Computed values

We ran TPSS on tin selenide (Fm-3m, no. 225) (lattice parameters set to GeSe values) (remark: doubtful: the gap is so narrow that the bands may be crossed or inverted) and found that its theoretical smallest direct gap is 0.102 eV. Experimentally, unstrained SnSe (orthorhombic layered, Pnma) has a smallest direct gap of 1.06 eV (single crystal, 300 K, spectroscopic ellipsometry).
When Mo6InSe8 Chevrel phase ((0001) biaxial strain, ε_∥ = +2%, ε_⊥ = 0) is calculated with GFN1-xTB (tight binding), the N(E) within ~0.4 eV of E_F is 0.796 states/eV per atom, the energy relative to the unstrained structure is 8.334 meV atom⁻¹ and the ⟨σ_∥⟩ (tension positive) is 2.755 GPa.
We ran SevenNet-l3i5 (machine-learned potential) on Mn2FeNi intermetallic (P4/mmm, no. 123) (remark: doubtful: it relaxed to a cell whose proportions differ from the given one's by over 8%) and found that its elastic modulus C44 is 99.21 GPa and its Voigt-Reuss-Hill Poisson ratio ν_VRH is 0.304.
We ran PBEsol+U on the indium aluminum cadmium oxide InAlCdO4 (R3m, no. 160) (lattice parameters set to InAlZnO4 values) and found that its theoretical smallest direct gap is 1.465 eV.
We ran PBEsol on BaIrAgIn2 intermetallic (I4mm, no. 107) (+1% strain applied along the [110] axis) and found that its mean atomic volume is 24.5 Å³ per atom.
We ran HSE06 on the potassium lanthanum titanium oxide KLaTi2O6 (Pmm2, no. 25) and found that its theoretical band-gap energy is 3.42 eV.
When YLuAl2O6 (P-3m1) (+1.2% uniaxial strain along [0001]) is calculated with r2SCAN, the mean strain normal to the load axis is -0.454 %.
We ran SevenNet-l3i5 (machine-learned potential) on the indium aluminum phosphide InAlP2 (R3m, no. 160) (-1.2% strain applied along the [11-20] axis) and found that its energy relative to the unstrained structure is 0.989 meV atom⁻¹ and its uniaxial stress (+ tensile, − compressive) is -1.121 GPa.
We ran GLLB-SC on Cd2ZnSeTe2 (Imm2, no. 44) and found that its hole effective mass m_h* harmonically averaged over directions is 0.200 m_e.
When GeSi5N8 (Pm) is calculated with revPBE, the theoretical band-gap energy is 4.17 eV.
When the magnesium cadmium zinc oxide Mg2CdZn3O6 (R3, no. 146) (-1.2% strain applied along the [0001] axis) is calculated with PET-OMat-S (machine-learned potential), the lowest ω_opt(Γ) (< 0 if imaginary) is 75.83 cm⁻¹.
We ran r2SCAN+D4 on CsCl-type ErZn (-1% strain applied along the [110] axis) and found that its mean atomic volume is 21.5 Å³ per atom.
When orthorhombic CaCl2 (Pnnm) is calculated with PBE, the direction-averaged optical dielectric constant is 2.810 and the n_∞ (orientational average) is 1.676. Experimentally, it has a refractive index of 1.605 (hydrophilite, at 589 nm).
We ran PBE on the gold bismuth sulfide AuBiS2 (P-6m2, no. 187) and found that its mean atomic volume is 28.8 Å³ per atom.
When FeNi (R-3m) is calculated with PBE, the mean atomic volume is 11.4 Å³ per atom. Experiment gives FeNi (P4/mmm) a volume of 11.49 Å³/atom (diffraction).
We ran MACE-MPA-0 (machine-learned potential) on the palladium nickel germanide Pd5NiGe3 (Amm2, no. 38) (+3.6% strain applied along the [010] axis) and found that its energy relative to the unstrained structure is 5.408 meV atom⁻¹ and its uniaxial stress (+ tensile, − compressive) is 2.922 GPa.
When Pt4GeSi (C2/m, no. 12) (at 3 gigapascals) is calculated with PET-OMat-S (machine-learned potential), the mean atomic volume is 16.2 Å³ per atom.
When HfMgZn4 (Pmma) (+0.75% biaxial strain in the (001) plane) is calculated with PBE, the first-shell Hf bond distance (max.) is 3.205 Å and the perpendicular strain ε_⊥ along the (001) normal is -0.507 %.
We ran r2SCAN on the hafnium vanadium nitride Hf2VN3 (Immm, no. 71) (opposite spins on successive (001) layers) (remark: doubtful: it includes the strain energy of another functional's geometry) and found that its energy relative to the ferromagnetically initialized configuration is 66.30 meV per V atom.
When InTaS2Se2 (Pm, no. 6) ((100) biaxial strain, ε_∥ = +1%, ε_⊥ = 0) is calculated with LDA (remark: doubtful: the gap is so narrow that the bands may be crossed or inverted), the theoretical smallest direct gap is 0.362 eV.
When the bismuth barium niobium oxide BiBa2NbO6 (P4/mmm, no. 123) is calculated with PBEsol, the formation energy from the elements is -2.43 eV per atom.
When rock-salt TmAs (Fm-3m) is calculated with MACE-MPA-0 (machine-learned potential) (remark: without LO-TO splitting), the highest Γ-point phonon frequency is 157 cm⁻¹.
When the lithium titanium chromium fluoride Li6Ti2CrF18 (P-3m1, no. 164) is calculated with r2SCAN, the net magnetic moment μ is 0.07 μB per atom.
We ran WC on lithium niobite (LiNbO2) ((0001) biaxial strain, ε_∥ = +1%, ε_⊥ = 0) and found that its lowest ω_opt(Γ) (< 0 if imaginary) is 63.68 cm⁻¹.